## Hf6VCN6 (I4/mmm)
PET-OMAD-S (machine-learned potential) results
shear modulus (Hill average): 159.2 GPa
Young's modulus (Hill average): 394.7 GPa
elastic constant C11: 482.3 GPa
elastic constant C12: 206.9 GPa
elastic constant C13: 98.23 GPa
elastic constant C33: 508.0 GPa

## orthorhombic OTi6 (Cmmm)
GGA-PBEsol results
volume: 14.5 Å³ per atom
lab value: OTi6 (P-31m): volume 15.43 Å³/atom (diffraction)

## cubic Ag3HfS4 (P-43m), neutral vacant hafnium site, 32-atom cell, from the pure elements
r²SCAN results
defect formation energy: 8.25 eV

## monoclinic HfN4Ti3 (C2/m)
HSE results
density of states within about 0.4 eV of the Fermi level: 0.333 states/eV per atom

## orthorhombic Ag3Ba5 (Fmmm), neutral helium in an interstitial position, 32-atom cell, Ba-rich
BEEF-vdW results
remark: doubtful: it includes the strain energy of another functional's geometry
defect formation energy: 0.74 eV

## orthorhombic Ta2Ti2Zn (Fmmm)
LDA results
density of states within about 0.2 eV of the Fermi level: 1.255 states/eV per atom

## tetragonal Br5Cs2Ni(100) slab (I4mm), 18.8 Å film
HSE results
remark: doubtful: it includes the strain energy of another functional's geometry
surface energy: 0.09 J/m²

## tetragonal In4Rh(001) slab (P4/mmm), 17.9 Å film
HSE results
work function: 3.87 eV

## Mg3La4Ge (P4/mmm), (110) surface, 13.9 Å film
r²SCAN results
work function: 3.28 eV

## monoclinic Pt4W (C2/m), substitutional zinc impurity at the platinum site, 1 in 24
PET-OMat-S (machine-learned potential) results
substitution energy: -0.45 eV

## Ag3Au4Pd, (100) surface slab, about 10 Å thick ({110} on the underlying tetragonal axes)
r²SCAN results
density of states within about 0.2 eV of the Fermi level: 0.248 states/eV per atom

## Au2In (I4/mcm), (101) surface, 11.4 Å film
HSE results
work function: 4.56 eV

## monoclinic AsNaS2 (C2/c)
r²SCAN results
volume: 22.5 Å³ per atom
lab value: AsNaS2 (P21/c): volume 23.13 Å³/atom (diffraction)

## delafossite AgInO2, substitutional hafnium impurity at the silver site, 1 in 7
r²SCAN+rVV10 results
remark: doubtful: the run may have ended in a false, metastable or unconverged electronic or spin state
net spin moment of the cell: 0.494 μB

## rhombohedral Cr3InMg2S8 (R-3m), substitutional zinc impurity at the chromium site, 1 in 6
PBE0-1/3 results
remark: not the ground state
calculated widest gap near the Fermi level: 2.092 eV
net spin moment of the cell: 14 μB
largest spin moment on one atom: 3.017 μB

## tetragonal Cu2GeMgTe4 (I-42m), substitutional palladium impurity at the copper site, 1 in 8
LDA results
remark: doubtful: it includes the strain energy of another functional's geometry
substitution energy: 0.12 eV

## Cu4LaSb3O4S2Se2 (I4mm)
B3PW91 results
calculated band gap: 1.39 eV

## Ag4Cu, (001) surface slab, about 11 Å thick ({103} on the underlying tetragonal axes), with Au for the outermost Ag
GGA-PBEsol results
mean distance to the nearest neighbour: 2.664 Å
height between the outermost atoms: 10.02 Å
distance from a replaced site to the nearest atom of the rest of the film: 2.793 Å

## orthorhombic Ag2GeHgS2Te2 (Fmm2), substitutional bromine impurity at the tellurium site, 1 in 8
HSE results
substitution energy: 0.16 eV

## Al3AsSb2 (I-4m2), neutral Sb vacancy, 54-atom cell, from the pure elements
MACE-MPA-0 (machine-learned potential) results
defect formation energy: 2.79 eV

## orthorhombic CuMoNi3Ru3 (Pmm2)
GGA-PBEsol results
bulk modulus: 255 GPa

## tetragonal AgPdSi2Sr (I-4m2)
r²SCAN results
energy of formation: -0.51 eV per atom

## monoclinic K4PbSe2SnTe2 (Pm)
PET-OMAD-S (machine-learned potential) results
bulk modulus: 14 GPa

## orthorhombic Co2Ni4Pt(100) slab (Imm2), 5.1 Å film
r²SCAN results
net moment: 1.12 μB per atom